DFT results

formula	space group	case	experimental value	functional	result
LiBiPb2O6	R3	-1.5% biaxial strain in the (0001) plane	-	GGA-PBEsol	lattice constant a 5.674 Å; lattice constant c 14.78 Å; density 8.780 g/cm³; mean distance to the nearest neighbour 2.166 Å; shortest distance from O to its first shell of neighbours 2.134 Å; longest distance from O to its first shell of neighbours 2.362 Å
InGa2P2As	Imm2	+2.4% uniaxial strain along [100]	-	GGA-PBEsol	lattice constant a 4.075 Å; lattice constant b 3.995 Å; lattice constant c 16.86 Å; density 4.733 g/cm³; mean distance to the nearest neighbour 2.426 Å; shortest distance from Ga to its first shell of neighbours 2.391 Å
TlBiS2	R-3m	-	a = 4.1, c = 21.9 Å (x-ray diffraction)	GGA-PBE	lattice constant a 4.156 Å; lattice constant c 22.33 Å; density 7.120 g/cm³; mean distance to the nearest neighbour 2.956 Å
Ni2PI	Cm	+3.6% biaxial strain in the (001) plane	-	GGA-PBE	lattice constant a 6.756 Å; lattice constant b 3.848 Å; lattice constant c 5.928 Å; density 6.022 g/cm³; mean distance to the nearest neighbour 2.358 Å; shortest distance from I to its first shell of neighbours 2.542 Å
TlCrSiO4	P213	-	-	PBE+U	lattice constant a 7.967 Å
Si3As3N	P63/m	-	-	r2SCAN meta-GGA	lattice constant a 9.255 Å; lattice constant c 3.830 Å; density 3.776 g/cm³; mean distance to the nearest neighbour 2.010 Å; shortest distance from As to its first shell of neighbours 2.359 Å; longest distance from As to its first shell of neighbours 2.381 Å
ZnHgSSe	R3m	-	-	GGA-PBEsol	lattice constant a 4.072 Å; lattice constant c 19.95 Å; density 6.556 g/cm³; mean distance to the nearest neighbour 2.405 Å; shortest distance from Zn to its first shell of neighbours 2.307 Å; longest distance from Zn to its first shell of neighbours 2.472 Å
D019 MgCd3	P63/mmc	-	a = 6.234, c = 5.045 Å (diffraction)	GGA-PBE	lattice constant a 6.286 Å; lattice constant c 5.128 Å; density 6.843 g/cm³; mean distance to the nearest neighbour 3.134 Å
La2O3	P6/mmm	-	La2O3 (P-3m1): density = 6500 kg/m³	GGA-PBEsol	lattice constant a 6.299 Å; lattice constant c 3.251 Å; density 4.843 g/cm³; mean distance to the nearest neighbour 2.439 Å; shortest distance from O to its first shell of neighbours 2.439 Å; longest distance from O to its first shell of neighbours 2.439 Å
YFe3GaBi	P-6m2	+3% uniaxial strain along [1-100]	-	GGA-PBEsol	lattice constant a 5.503 Å; lattice constant c 4.049 Å; density 8.543 g/cm³; mean distance to the nearest neighbour 2.590 Å; shortest distance from Y to its first shell of neighbours 3.105 Å; longest distance from Y to its first shell of neighbours 3.492 Å
ordered In0.5Ga0.5Se	P63mc	-	-	PBE+D3(BJ)	lattice constant a 3.893 Å; lattice constant c 16.41 Å; density 5.282 g/cm³; mean distance to the nearest neighbour 2.571 Å
NaBS2	P21/c	-	-	GGA-PBEsol	lattice constant a 7.231 Å; lattice constant b 5.458 Å; lattice constant c 10.79 Å; density 1.633 g/cm³; mean distance to the nearest neighbour 2.045 Å; β of the conventional cell 110.7 °
lautite (CuAsS)	Pnma	-	a = 11.356, b = 3.754, c = 5.453 Å (diffraction, on the paper's own axes); CuAsS (lautite, Pna21): density = 4.9 g/cm³	GGA-PBEsol	lattice constant a 11.26 Å; lattice constant b 3.758 Å; lattice constant c 5.367 Å; density 4.986 g/cm³; mean distance to the nearest neighbour 2.264 Å; shortest distance from S to its first shell of neighbours 2.255 Å
ordered Sn0.5Ge0.5	P63mc	-	-	GGA-PBEsol	lattice constant a 4.311 Å; lattice constant c 7.091 Å; density 5.567 g/cm³; mean distance to the nearest neighbour 2.643 Å
14H-SiC	-	-	a = 3.08, c = 35.277 Å (diffraction); SiC (moissanite (hexagonal), P63mc): density = 3.2 g/cm³	GGA-PBEsol	lattice constant a 3.079 Å; lattice constant c 35.24 Å; density 3.223 g/cm³; mean distance to the nearest neighbour 1.885 Å; shortest distance from Si to another atom 1.884 Å
Pd3Ni5Si8	Pm	-3% biaxial strain in the (010) plane	-	GGA-PBE	lattice constant a 7.676 Å; lattice constant b 3.547 Å; lattice constant c 7.705 Å; density 6.656 g/cm³; mean distance to the nearest neighbour 2.317 Å; shortest distance from Si to its first shell of neighbours 2.258 Å
ZrMoCN	P3m1	-	-	DFT-LDA	lattice constant a 2.999 Å; lattice constant c 5.511 Å; density 8.246 g/cm³; mean distance to the nearest neighbour 2.178 Å
SrCo4InO7	Cmc21	-	-	PBE+U	lattice constant a 6.311 Å; lattice constant b 10.71 Å; lattice constant c 10.21 Å
Ge3SnS2Te2	P4/mmm	at 1 GPa	-	r2SCAN meta-GGA	lattice constant a 4.125 Å; lattice constant c 11.54 Å; density 5.546 g/cm³; mean distance to the nearest neighbour 2.843 Å; shortest distance from Te to its first shell of neighbours 2.835 Å; longest distance from Te to its first shell of neighbours 2.936 Å
WMo3	P2/m	-2.4% uniaxial strain along [001]	-	r2SCAN meta-GGA	lattice constant a 2.759 Å; lattice constant b 4.501 Å; lattice constant c 5.108 Å; density 12.54 g/cm³; mean distance to the nearest neighbour 2.682 Å; shortest distance from W to its first shell of neighbours 2.684 Å
ordered Na0.25Li1.75O	P-43m	-	-	GGA-PBE	lattice constant a 4.782 Å; density 2.058 g/cm³; mean distance to the nearest neighbour 2.039 Å
LiNbO3-type ZnSnO3	-	-	a = 5.262, c = 14.003 Å (powder)	GGA-PBEsol	lattice constant a 5.283 Å; lattice constant c 14.01 Å
Ti2V2Si3Ge	Pm	-2% uniaxial strain along [010]	-	r2SCAN meta-GGA	lattice constant a 4.920 Å; lattice constant b 3.568 Å; lattice constant c 6.430 Å; density 5.217 g/cm³; mean distance to the nearest neighbour 2.445 Å; shortest distance from Si to its first shell of neighbours 2.342 Å
Pb6SnSe7	I4/mmm	-	-	GGA-PBE	lattice constant a 4.382 Å; lattice constant c 43.38 Å; density 7.634 g/cm³; mean distance to the nearest neighbour 3.080 Å; shortest distance from Se to its first shell of neighbours 3.036 Å; longest distance from Se to its first shell of neighbours 3.142 Å